Computed values

Formula, Space group, experiment, Method, Cell volume per atom [Å³ per atom]
Ca2La2CuSb4S12, "P1, triclinic", -, r2SCAN, 24
Th2Co2In, "P4/mbm, tetragonal", -, PBEsol, 20
delta-Sb2Te, -, -, r2SCAN+D4, 32
AgHgTeI, "P2_12_12_1, orthorhombic", -, r2SCAN+rVV10, 33
NaInN, P63/mmc, -, r2SCAN, 19
Ti2Fe4AlSb, "P4/mmm, tetragonal", -, BEEF-vdW, 13
VGa2Al, I-4m2, -, r2SCAN+rVV10, 14
AgIn5Se4S4, "F-43m, cubic", -, r2SCAN+rVV10, 24
Cs4BeGa3Ti3O12(AsO4), "P2_1, monoclinic", -, HSE06, 18
Ca2MgSnTe4, "R-3m, rhombohedral", -, r2SCAN+rVV10, 31
MnIrSn, "F-43m, cubic", volume = 19.69 Å³/atom (diffraction), r2SCAN, 19
ScAlF6, Fm-3m, -, r2SCAN, 14
Sr2PdBON, "P4/nmm, tetragonal", -, r2SCAN+rVV10, 16
ScTi3C3N, "P4/nmm, tetragonal", -, r2SCAN, 10
Cs3Ta2As4O12Cl, "P-1, triclinic", -, r2SCAN, 20
Rh2Au3Zn3, "Pmma, orthorhombic", -, r2SCAN, 15
ordered CdSiAs1.5P0.5, "C2, monoclinic", -, B3LYP, 24
thallium metavanadate, "P-1, triclinic", -, r2SCAN, 17
Cd7Te6S, "R3m, rhombohedral", -, r2SCAN+rVV10, 33
CsSiTe2, P42/nmc, -, r2SCAN, 44
Ag3TaSe4, "P-43m, cubic", -, r2SCAN+rVV10, 29
Ga2GeO5, "P6/m, hexagonal", -, r2SCAN, 13
corundum-type Mg4Ta2O9, -, volume = 10.82 Å³/atom (diffraction), HSE06, 11
Zr5ZnSb2, I4/mcm, -, r2SCAN, 21
beryllium fluoride, "Cmcm, orthorhombic", BeF2 (P6222): volume = 12.43 Å³/atom (diffraction), r2SCAN+rVV10, 18
Cu2Ge2Te3, "R-3m, rhombohedral", -, r2SCAN, 23
Ba7Ca16BeBr48, "Cm, monoclinic", -, r2SCAN0, 37
La4Pd6O19, "I23, cubic", -, r2SCAN, 13
Na2ZrO3, Fddd, -, r2SCAN, 12
Rb4P3, "Cmcm, orthorhombic", -, r2SCAN+rVV10, 33
ordered KTa0.5Nb0.5O3, "R3, rhombohedral", -, HSE06, 15
pyrite-type magnesium fluoride, -, MgF2 (P42/mnm): volume = 10.73 Å³/atom (diffraction), r2SCAN, 10